DFT results

Crystal  Symmetry  System  Method  Remark  Cell volume per atom [Å³/atom]  lab value
Ba2KO6Br  No. 225  -  PBEsol+D3(BJ)  -  14.6  -
ReWS2Te2  No. 8  at p = 6 GPa  HSE06+D3(BJ)  -  18.5  -
VRh3As4  No. 6  -  HSE06  -  15.4  -
Al4GaN2As3  No. 119  -  MACE-MPA-0 (machine-learned potential)  doubtful: it relaxed to a cell whose proportions differ from the given one's by over 8%  17.6  -
Pt5ScSb  No. 123  [100] axis strained uniaxially by +2.4%  PET-OMat-S (machine-learned potential)  -  17.8  -
Al8Ir  No. 139  -  HSE06  -  15.4  -
PICl6  No. 113  at p = 8 GPa  r2SCAN+D4  -  22.6  -
ordered Cd0.75Hg0.25S  No. 38  (010) in-plane biaxial strain of +1.5%  Stillinger-Weber (force field)  -  27.9  -
Tl2VF4  No. 139  (110) in-plane biaxial strain of -3%  PBEsol  -  16.2  -
molybdenum diphosphide  No. 36  [100] axis strained uniaxially by -1.5%  PBEsol  -  14.2  -
K3NaCr2F12  P-4m2  -  PBE+U  -  15.8  -
chromium nitride  No. 139  -  MACE-MPA-0 (machine-learned potential)  -  8.7  CrN (Fm-3m): volume 8.92 Å³/atom (diffraction)
Ga3CoSc3Ge2  No. 189  -  PET-OMat-S (machine-learned potential)  -  17.1  -
Sb2AsBi  I-42d  -  SevenNet-0 (machine-learned potential)  -  27.8  -
NiAs-type chromium monotelluride  -  -  PBEsol  -  20.9  volume 21.31 Å³/atom (diffraction)
Pd3Pt2CoMn2  No. 38  -  PBEsol  -  13.9  -
In3NiAg12  No. 123  [001] axis strained uniaxially by +1.2%  r2SCAN  -  17.7  -
PbTa5C3Ge3  P3m1  -  PBEsol  -  17.7  -
B6Sb  No. 166  -  PBEsol+D3(BJ)  -  10.0  -
Zr2SiC  No. 194  (0001) in-plane biaxial strain of +0.5%  r2SCAN  -  16.3  -
CH4N2Se  No. 18  -  HSE06+D3  -  12.0  -
Co2PtNi  P4/mmm  -  MACE-MPA-0 (machine-learned potential)  -  12.3  -
AlIn2CuO5  No. 156  -  rev-vdW-DF2  -  12.2  -
Fe5VS8  No. 6  at p = 5 GPa  r2SCAN  -  14.6  -
Tl2LiAlH6  Fm-3m  -  r2SCAN  -  12.2  -
Pt4Pd  No. 12  at p = 4 GPa  EAM (force field)  -  14.7  -
VAg2NaS3Se  No. 8  -  PBEsol  -  29.8  -
B20 RhGe  P213  -  SevenNet-l3i5 (machine-learned potential)  -  15.1  RhGe (Pnma): volume 15.01 Å³/atom (diffraction)
NiRh2Sr2  No. 71  -  PBEsol  -  21.0  -
MgTaOs2  P4/mmm  -  vdW-DF  -  16.3  -
RuNiCu  Imm2  +2.4% uniaxial strain along [010]  PET-OMAD-S (machine-learned potential)  -  11.8  -
lanthanum gadolinium oxide  No. 13  -  SevenNet-0 (machine-learned potential)  -  15.5  -